DFT results

Compound  Symmetry  System  Method  Average volume per atom [A^3/atom]  measured
GaAl6BN8  P-4m2  +2% biaxial strain in the (001) plane  PET-OMat-S (machine-learned potential)  10.3  -
Li3TaSSe3  R3m  -  GGA-PBEsol  29.2  -
monoclinic AcK₂SbSe₄  P2/m  -  mBEEF  32.2  -
orthorhombic SiSSe  Cmmm  under an applied pressure of 8 GPa  PET-MAD-S 1.6+D3(BJ) (machine-learned potential)  19.6  -
monoclinic CaSr₂BaTe₄  P2/m  under biaxial strain of -0.5% in the (100) plane  r²SCAN  37.8  -
orthorhombic Al₃BPAsSb₂  Amm2  -  r2SCAN+D3(BJ)  22.5  -
rhombohedral SbAlSe₃  R3m  -  HSE06+D3  23.9  -
trigonal Al₄N₃P  P3m1  -  HSE  12.4  -
tetragonal ZnMgTe₂  I4̄2d  -  PET-MAD-S 1.6+D3(BJ) (machine-learned potential)  30.4  -
trigonal SnYCsCl₆  P312  -  mBEEF  37.8  -
tetragonal MoNbTiSi  P4mm  -  GGA-PBEsol  15.3  -
cubic Ba₄LiB₃N₆  Im3̄m  -  DFT-LDA  16.4  -
rhombohedral Al₅P₂AsSb₂  R3m  under biaxial strain of -2% in the (0001) plane  PET-OMat-S (machine-learned potential)  24.2  -
rutile-type zirconia  -  under biaxial strain of +2% in the (001) plane  GGA-PBEsol  13.1  unstrained ZrO2 (P21/c): volume 11.70 Å³/atom (diffraction)
monoclinic Zn₂Cd₄SeS₃Te₂  C2  under biaxial strain of -3% in the (001) plane  r²SCAN  26.1  -
hexagonal WN₂ (tungsten dinitride)  P6̄m2  -  r2SCAN+SOC  9.5  WN2 (R-3m): volume 13.18 Å³/atom (diffraction)